formula & symmetry & experimental value & method & remark & formation energy [eV per atom] \\
\hline
IrPSe & P2_13 & - & HSE06 & - & -0.84 \\
MgCdZn5O7 & R3m & - & PBEsol & - & -1.55 \\
Ge2Sn5C & Pmm2 & - & LDA & - & 0.44 \\
V2AlC & R-3m & V2AlC (P63/mmc): formation enthalpy -188 kJ/mol (give or take 0.037, at 298 K, from a reaction's equilibrium temperature) & WC & - & -0.50 \\
Sc2Se3 & R-3c & - & PET-OMAD-S (machine-learned potential) & - & -1.68 \\
LaAlSe2 & Pmn2_1 & - & PET-OMat-S (machine-learned potential) & - & -1.34 \\
AgNiAu3Sn & R3m & - & r²SCAN+rVV10 & - & 0.10 \\
Y3Al2InN6 & C2/m & - & PBEsol & - & -1.10 \\
KCdSb & P63/mmc & - & rSCAN & - & -0.49 \\
TePBr & P3m1 & - & LDA & - & -0.26 \\
Sr2Co2GaGe & P4mm & - & HSE06 & doubtful: a missing or small moment may come from starting with too little spin, or none & -0.12 \\
CsYS2O8 & P-3m1 & - & HSE06 & - & -2.29 \\
AuSb & I4/mmm & - & optB88-vdW & - & -0.03 \\
PbPtO4 & P2/m & - & HSE06 & doubtful: it includes the strain energy of another functional's geometry & -0.62 \\
Zr2W2C3 & R-3m & - & MS-B86bl & doubtful: it includes the strain energy of another functional's geometry & -0.49 \\
SrPtO3 & Cmcm & - & WC & doubtful: it includes the strain energy of another functional's geometry & -1.60 \\
Ca2OTe & P4/nmm & - & LDA & doubtful: it includes the strain energy of another functional's geometry & -2.47 \\
Ga2BNP2 & Cm & - & optPBE-vdW & - & -0.33 \\
Na2Te & P4/nmm & Na2Te (II): formation enthalpy -351.5 kJ/mol & PET-OMAD-S (machine-learned potential) & - & -0.86 \\
GeSi3C3Sn & Cm & - & WC & doubtful: it includes the strain energy of another functional's geometry & 0.29 \\
MgGa2SiSb4 & I-42m & - & r²SCAN & - & -0.17 \\
Ca2Pd2Mg & Immm & - & r²SCAN+D3(BJ)-ATM & - & -0.66 \\
K4Be4AsP3 & Imm2 & - & HSE06 & - & -0.49 \\
BaSrLaCa3 & I4/mmm & - & mBEEF & doubtful: it includes the strain energy of another functional's geometry & 0.09 \\
Sc6AlN7 & R-3 & - & r²SCAN & - & -2.03 \\
LaZrCo2Ga2 & P-3m1 & - & HSE06 & - & -0.32 \\
VWCr2 & Fm-3m & - & LDA & - & -0.07 \\
AuRhCuZn & F-43m & - & HSE06 & doubtful: it includes the strain energy of another functional's geometry & -0.26 \\
Hf3InB & Pm-3m & - & r²SCAN & - & -0.45 \\
Mo2TiTe6 & R-3 & - & SevenNet-0 (machine-learned potential) & doubtful: it includes the strain energy of another functional's geometry & -0.46 \\
Zr2VC3 & P4/mmm & - & HSE06 & doubtful: it includes the strain energy of another functional's geometry & -0.67 \\
V2Pd & P4/nmm & - & SCAN & doubtful: it includes the strain energy of another functional's geometry & -0.23 \\